First-principles data

We ran DFT-r2SCAN on W2NbTiC3 (Cm) (1/1 superlattice) and found that its volume per atom is 11.6 Å³ per atom.
We ran AM05 on Co$_{2}$Cu (#139) and found that its DOS within ~0.4 eV of E$_{F}$ is 1.063 states/eV per atom, its spin polarization near the Fermi level is -48.97 % and its maximum local spin moment is 1.465 μB.
We ran PBEsol+DMFT on Ni$_{3}$Li (#221) and found that its long-time d-shell moment in the paramagnet (maximum over sites) is 0.274 μB, its maximum short-time (τ = 0) d-shell moment is 1.004 μB and its quasiparticle mass renormalization is 2.217.
When Ca$_{2}$MgH$_{6}$ (#164) is calculated with rSCAN, the electron band mass is 0.50 mₑ.
When HfScRu (#51) (superlattice period 2 + 2) is calculated with DFT-PBEsol, the DOS within ~0.4 eV of E$_{F}$ is 0.802 states/eV per atom.
We ran rSCAN on BaPdRuGe$_{2}$ (#119) and found that its volume per atom is 21.7 Å³ per atom.
When Hf$_{3}$Zr$_{3}$FeSe$_{2}$ (#189) (superlattice period 1 + 1) is calculated with MACE-MPA-0 (machine-learned potential), the elastic stiffness constant C$_{44}$ is 83.16 GPa, the highest Gamma-point phonon wavenumber of the calculated cell is 213.8 cm⁻¹, the Poisson's ratio (Voigt–Reuss–Hill average) is 0.328, the longitudinal acoustic velocity (polycrystalline average) is 4.669 km s⁻¹, the aggregate shear-wave velocity V$_{S}$ is 2.365 km s⁻¹ and the elastic Debye temperature θ$_{D}$ is 294.2 K.
We ran MACE-MPA-0 (machine-learned potential) on FeCo$_{2}$Ga (#225) and found that its E$_{f}$ is -0.23 eV per atom. Experiment gives it a formation enthalpy of -103 kJ/mol (give or take 0.027, at 298 K, by direct synthesis calorimetry).
We ran DFT-PBEsol on YSc$_{2}$Pd$_{3}$ (#123) and found that its unit cell dimension a is 3.308 Å, its c is 10.14 Å, its D$_{calc}$ is 7.458 g/cm³, its ⟨d$_{NN}$⟩ is 2.841 Å and its average distance d$_{avg}$ from Y to the 14 nearest atoms is 3.165 Å.
When cuprous aluminum tetrabromide (#82) is calculated with DFT-HSE06, the volume per atom is 32.0 Å³ per atom. In experiments on CuAlBr4 (P-42c), the volume is 29.04 Å³/atom (293 K, diffraction).
When In$_{4}$Sb (#164) is calculated with DFT-r2SCAN (remark: doubtful: differences from other cells or methods may come from unequal k-meshes, smearings or other settings), the D$_{calc}$ is 7.176 g/cm³, the ⟨d$_{NN}$⟩ is 3.319 Å, the unit cell dimension a is 3.401 Å, the c is 13.42 Å and the average distance d$_{avg}$ from Sb to the 12 nearest atoms is 3.355 Å.
When MAX-phase V$_{2}$CGe is calculated with DFT-r2SCAN, the E$_{f}$ is -0.57 eV per atom.
We ran PET-MAD-S 1.6 (machine-learned potential) on ordered NaSr$_{0.5}$Ca$_{0.5}$Sb (#115) (superlattice period 4 + 4) and found that its E$_{f}$ is -0.97 eV per atom.
We ran DFT-HSE06 on SrMgPH (P-6m2) (remark: doubtful: the cell's symmetry or starting geometry may have kept it from a lower structure) and found that its volume per atom is 18.4 Å³ per atom.
When zinc(II) oxide is calculated with DFT-HSE06, the unit cell dimension a is 3.250 Å, the c is 5.222 Å, the D$_{calc}$ is 5.658 g/cm³, the ⟨d$_{NN}$⟩ is 1.977 Å and the average distance d$_{avg}$ from Zn to the 4 nearest atoms is 1.980 Å. In experiments on it, a = 3.25, c = 5.21 Å and the density is 5.6 g/cm³ (zincite).
We ran DFT-HSE06 on Nb$_{2}$S$_{3}$ (#11) and found that its computed band gap is 0.00 eV.
We ran rev-vdW-DF2 on RbTlF$_{2}$ (#38) (superlattice period 3 + 3) and found that its volume per atom is 22.5 Å³ per atom.
We ran rev-vdW-DF2 on a 2D sheet of Sb$_{2}$S$_{2}$Te (bilayer, parallel stacking, S over S) and found that its CBM depth below vacuum is 5.05 eV.
When MgIr$_{2}$Sn$_{2}$ (#59) is calculated with DFT-r2SCAN, the DOS within ~0.4 eV of E$_{F}$ is 0.374 states/eV per atom.
When ZrHfO4 (I41/a) is calculated with DFT-r2SCAN (remark: doubtful: a label or description may not fit the structure that was computed), the median of the energy distribution of optical transitions is 9.084 eV.
When CaNiSnGe$_{2}$ (#107) is calculated with SCAN, the DOS within ~0.4 eV of E$_{F}$ is 0.338 states/eV per atom.
We ran DFT-PBEsol on NaSrHgBi (#216) and found that its volume per atom is 29.5 Å³ per atom.
We ran DFT-HSE06 on PuRh3B2 (P6/mmm) and found that its DOS within ~0.4 eV of E$_{F}$ is 0.334 states/eV per atom, its spin polarization near the Fermi level is 37.71 % and its maximum local spin moment is 5.078 μB.
We ran PET-OMat-S (machine-learned potential) on MoSi2-type Au$_{2}$Al and found that its modulus of rigidity (Hill average) is 25.86 GPa, its VRH Young's modulus is 72.59 GPa, its elastic stiffness constant C$_{11}$ is 139.2 GPa, its elastic stiffness constant C$_{12}$ is 107.7 GPa, its elastic stiffness constant C$_{13}$ is 117.1 GPa and its elastic stiffness constant C$_{33}$ is 192.4 GPa.